Computed values

Calculations on rhombohedral In₃GaO₆ (R32) (R32 ordering, 38% unlike pairs) with PBE yield an average volume per atom of 12.3 Å3/atom.

With MACE-MPA-0 (machine-learned potential), we obtain for SC16 AlAs an average volume per atom of 21.8 Å3/atom. Measurements on AlAs (F-43m) find a volume of 22.67 Å³/atom (diffraction).

Calculations on cubic NbMoCo₄ (F4̄3m) (under uniaxial strain of +1% in the [111] direction) with MACE-MPA-0 (machine-learned potential) yield an average volume per atom of 12.4 Å3/atom.

With SevenNet-0 (machine-learned potential), we obtain for orthorhombic InGa₃As₃Bi (Amm2) (at 3 GPa) an average volume per atom of 26.0 Å3/atom.

With PBE, we obtain for monoclinic CdZnO₂ (Cm) (under biaxial strain of -2% in the (001) plane) an average volume per atom of 14.3 Å3/atom.

Calculations on SnZnO2 (P4mm) with r2SCAN+D3(BJ) yield an average volume per atom of 15.5 Å3/atom.

With rSCAN, we obtain for face-centered cubic Ru an average volume per atom of 13.6 Å3/atom. In the lab, Ru (P63/mmc) shows a volume of 13.55 Å³/atom (diffraction).

Calculations on tetragonal CaSi₂ (I4₁/amd) with r2SCAN yield an average volume per atom of 20.5 Å3/atom. When CaSi2 (P-3m1) is measured, the volume is 22.25 Å³/atom (diffraction).

With PET-OMat-S (machine-learned potential), we obtain for tetragonal CrMoO₆ (P4/mbm) an average volume per atom of 13.1 Å3/atom.

Calculations on CSi9 (R3m) with MACE-MPA-0 (machine-learned potential) yield an average volume per atom of 18.5 Å3/atom.

Calculations on rhombohedral Rh₃Cu₃Ni₂ (R3̄m) with SevenNet-l3i5 (machine-learned potential) yield an average volume per atom of 12.7 Å3/atom.

Calculations on monoclinic GeTe₃S (Cm) with rev-vdW-DF2 yield an average volume per atom of 28.9 Å3/atom.

With LDA, we obtain for trigonal Mg₂CdZnTe₄ (P3m1) (P3m1 ordering, 40% unlike pairs) an average volume per atom of 31.7 Å3/atom.

Calculations on marcasite-type RuSb₂ with PBE yield an average volume per atom of 21.8 Å3/atom. In experiments on RuSb2 (Pnnm), the volume is 21.05 Å³/atom (diffraction).

With r2SCAN, we obtain for tetragonal La₂Fe₃AuSi₄ (P4̄m2) (remark: not the ground state; doubtful) an average volume per atom of 17.8 Å3/atom.

With rSCAN, we obtain for NbCrCN (P3m1) an average volume per atom of 9.8 Å3/atom.

Calculations on rhombohedral KCd₄P₃ (R3̄m) (under biaxial strain of +3% in the (0001) plane) with r2SCAN yield an average volume per atom of 25.4 Å3/atom. Experimentally, unstrained KCd4P3 (R-3m) has a volume of 24.20 Å³/atom (200 K, diffraction).

Calculations on monoclinic RuCo₂Cu (Cm) (under biaxial strain of -1.5% in the (100) plane) with SevenNet-0 (machine-learned potential) yield an average volume per atom of 11.8 Å3/atom.

Calculations on W4S3Te5 (Pm) (+2% uniaxial strain along [010]) with rev-vdW-DF2 yield an average volume per atom of 24.1 Å3/atom.

Calculations on rhombohedral BiSbSTe₂ (R3m) with PET-MAD-S 1.6+D3(BJ) (machine-learned potential) yield an average volume per atom of 30.5 Å3/atom.

Calculations on tetragonal TaNbN (P4/nmm) with SevenNet-0 (machine-learned potential) yield an average volume per atom of 13.4 Å3/atom.

Calculations on cubic ScLaCrGa₆ (F4̄3m) with PET-OMat-S (machine-learned potential) yield an average volume per atom of 19.0 Å3/atom.

With RPBE, we obtain for tetragonal Ti₂Ag (I4/mmm) (at 1.5 GPa) an average volume per atom of 17.6 Å3/atom.

Calculations on monoclinic SnWO₅ (Pm) with SevenNet-l3i5 (machine-learned potential) yield an average volume per atom of 14.3 Å3/atom.